Computed values

Calculations on Zn$_{3}$Hg$_{3}$Se$_{3}$Te$_{2}$S (space group P31m) with r²SCANh yield a theoretical bandgap energy of 0.83 eV. Calculations on a sheet of Sb2Se3 (space group Pnma) (2 layers) with GLLB-SC yield a theoretical bandgap energy of 1.49 eV. In the lab, bulk Sb2Se3 (orthorhombic, (Sb2Se3)n ribbons along c, Pnma) shows a band gap of 1.29 eV (single crystal, 300 K, optical absorption). With GLLB-SC, we obtain for a slab cut parallel to the (010) plane of Ga$_{2}$Se$_{3}$ (thickness ≈ 12 Å, Te substituted for the outermost Se) a theoretical bandgap energy of 2.34 eV. Calculations on a (101)-oriented L10-ordered GaMn surface (d$_{slab}$ = 13.1 Å) with PBEsol yield a theoretical bandgap energy of 0.00 eV. With LDA (VWN), we obtain for a two-dimensional (2D) nanosheet of 1T-SnSe$_{2}$ (space group P$\bar{3}$m1) (3 monolayers) a theoretical bandgap energy of 0.53 eV. Experiment gives SnSe2 (P-3m1) a band gap of 1.0 eV (n-type). Calculations on a (111) film of TiPt3 (about 9 Å thick, with Ir for the outermost Pt) with LDA yield a theoretical bandgap energy of 0.00 eV. With HSE03, we obtain for a slab cut parallel to the (0001) plane of BiRb$_{3}$ (thickness ≈ 12 Å, Cs substituted for the outermost Rb) a theoretical bandgap energy of 0.34 eV. With GW (G₀W₀@PBE), we obtain for Li2TaNbO6 (space group R3) a theoretical bandgap energy of 5.97 eV. Calculations on a (001)-oriented C38-type AlMnGe surface (d$_{slab}$ = 17.5 Å) with PBE yield a theoretical bandgap energy of 0.00 eV. In experiments on bulk AlMnGe (P4/nmm), the band gap is 0 eV (metallic, no gap). With HSEsol, we obtain for InGaBP3 (space group P3m1) a theoretical bandgap energy of 0.90 eV. With HSE06, we obtain for the (110) surface of zinc-blende ZnS (space group F-43m) (11.4 Å film) a theoretical bandgap energy of 3.65 eV. In experiments on bulk ZnS (zincblende, F-43m), the band gap is 3.68 eV (300 K). With WC, we obtain for a (11$\bar{2}$0)-oriented AlGaN$_{2}$ surface (space group R3m) (d$_{slab}$ = 4.7 Å) a theoretical bandgap energy of 1.32 eV. Calculations on a sheet of LuTlAsCl (space group R3m) (2 layers) with r2SCAN yield a theoretical bandgap energy of 1.51 eV. With HSE06@PBE, we obtain for a (11$\bar{2}$0)-oriented Cd$_{2}$MgSeTe$_{2}$ surface (space group P3m1) (d$_{slab}$ = 4.5 Å) a theoretical bandgap energy of 3.03 eV. Calculations on a (110)-oriented ZrHfC$_{2}$ surface (space group P4/mmm) (d$_{slab}$ = 11.6 Å) with PBE yield a theoretical bandgap energy of 0.00 eV. With PBEsol+SOC, we obtain for Tl$_{2}$Te$_{5}$ (space group I4/m) (remark: doubtful: the gap is so narrow that the bands may be crossed or inverted) a theoretical bandgap energy of 0.05 eV. With PBE, we obtain for a (100)-oriented NbTa$_{5}$ surface (space group P2/m) (d$_{slab}$ = 11.4 Å) a theoretical bandgap energy of 0.00 eV. With LDA, we obtain for a (100)-oriented PbFCl-type ZrOS surface (d$_{slab}$ = 5.4 Å) a theoretical bandgap energy of 1.58 eV. With PW91, we obtain for the (100) surface of CoNiSi2 (space group Pmn21) (9.5 Å film) a theoretical bandgap energy of 0.00 eV. Calculations on a (110)-oriented c-BP surface (d$_{slab}$ = 11.3 Å) with LDA yield a theoretical bandgap energy of 0.15 eV. As measured, bulk BP (F-43m) has a band gap of 2.1 eV (indirect). With PBE, we obtain for the (010) surface of BaSeO3 (space group P21/m) (11.3 Å film) a theoretical bandgap energy of 3.49 eV. With LDA, we obtain for a two-dimensional (2D) nanosheet of Sn$_{2}$VS$_{6}$ (space group C2/m) (2 monolayers) (remark: doubtful: the cells may differ in a second way, such as a distortion that only some of them made, so their differences needn't come from the stated change) a theoretical bandgap energy of 0.00 eV. With LDA, we obtain for a (110)-oriented NiPtSi surface (space group F$\bar{4}$3m) (d$_{slab}$ = 7.8 Å) a theoretical bandgap energy of 0.00 eV. When bulk NiPtSi (P-62m) is measured, the band gap is 0 eV (metallic, no gap). Calculations on the (111) surface of L12 Ag3Mg (space group Pm-3m) (9.6 Å film) with PBE+D3(BJ) yield a theoretical bandgap energy of 0.00 eV.